| Formula | Space group | System | Functional | V/N [Å3/atom] | measured |
|---|---|---|---|---|---|
| Tl2CuAgS4 | I-4, no. 82 | - | PBEsol | 23.3 | - |
| AuMo2C | R3m, no. 160 | - | PET-OMAD-S (machine-learned potential) | 13.5 | - |
| PdV5 | Cmmm, no. 65 | -0.75% strain applied along the [001] axis | SevenNet-l3i5 (machine-learned potential) | 13.8 | - |
| Tl3InP2As2 | C2 | - | HSE06 | 28.4 | - |
| Ga2B2AsP3 | Pm | - | r²SCAN+SOC | 16.2 | - |
| NS2O | P-1, no. 2 | - | rVV10 | 18.3 | - |
| CaCs2H2F2 | I4/mmm, no. 139 | - | PBEsol | 21.9 | - |
| GaAlCuAgTe4 | I-4, no. 82 | - | GAM | 31.7 | - |
| Ga2InTeSe2 | P3m1, no. 156 | under biaxial strain of +3.6% in the (0001) plane | rVV10 | 30.5 | - |
| Ga4InAs4Sb | Cm, no. 8 | - | r²SCAN | 25.0 | - |
| GaSb3Se4Te2 | R3m, no. 160 | under biaxial strain of -0.8% in the (0001) plane | rVV10 | 28.4 | - |
| scheelite lutetium vanadate | - | - | HSE06 | 11.4 | LuVO4 (I41/amd): volume = 12.80 Å³/atom (298 K, diffraction) |
| PdIrHf2 | I4/mmm, no. 139 | - | PBEsol | 17.4 | - |
| Zn2BaSb | P4mm, no. 99 | - | r²SCAN+D3(BJ) | 28.4 | - |
| RhCsTe2 | R-3m, no. 166 | - | r²SCAN | 31.1 | - |
| In3AlP3Sb | Pm, no. 6 | +2.4% strain applied along the [100] axis | r²SCAN | 26.6 | - |
| InBN2 | I-42d, no. 122 | - | r²SCAN | 9.6 | - |
| Mo3Ta3Sb2 | R32, no. 155 | - | r²SCAN+SOC | 17.3 | - |
| Ga3InSb2As2 | Pm, no. 6 | - | r²SCAN+SOC | 27.2 | - |
| strontium zirconium oxide | C2/m, no. 12 | - | PBEsol | 15.1 | SrZrO3 (Pnma): volume = 13.79 Å³/atom (diffraction) |
| zinc-blende magnesium selenide | F-43m, no. 216 | under biaxial strain of +3% in the (110) plane | r²SCAN | 27.1 | - |
| TaAg3Se4 | P-43m, no. 215 | - | optB88-vdW | 29.8 | - |
| wurtzite indium monoantimonide | P63mc, no. 186 | +0.75% strain applied along the [0001] axis | LDA | 33.9 | unstrained InSb (F-43m): volume = 33.85 Å³/atom (diffraction) |
| Ti3Ag | Pm-3n | - | r²SCAN | 16.7 | Ti3Ag (P4/mmm): volume = 17.31 Å³/atom (diffraction) |
| 2H-tungsten(IV) selenide | - | - | GFN1-xTB (tight binding) | 18.9 | volume = 20.15 Å³/atom (diffraction) |
| IrNiSc2 | Cmmm, no. 65 | - | MACE-MPA-0 (machine-learned potential) | 16.4 | - |
| RhFeBaP2 | I-4m2, no. 119 | - | AM05 | 18.4 | - |
| AlGaBa2 | R3m, no. 160 | under biaxial strain of +4.5% in the (0001) plane | PBEsol | 41.3 | - |
| Al4GeO8 | C2/m | -1% uniaxial strain along [100] | PBEsol | 9.9 | - |
| Ni2LaBaSb2 | P-3m1, no. 164 | - | SevenNet-l3i5 (machine-learned potential) | 25.8 | - |
| ScCsS2 | P63/mmc, no. 194 | -3% strain applied along the [1-100] axis | HISS | 25.2 | - |
| Sn3H12GaN | R3m, no. 160 | - | r²SCAN+D3(BJ) | 14.6 | - |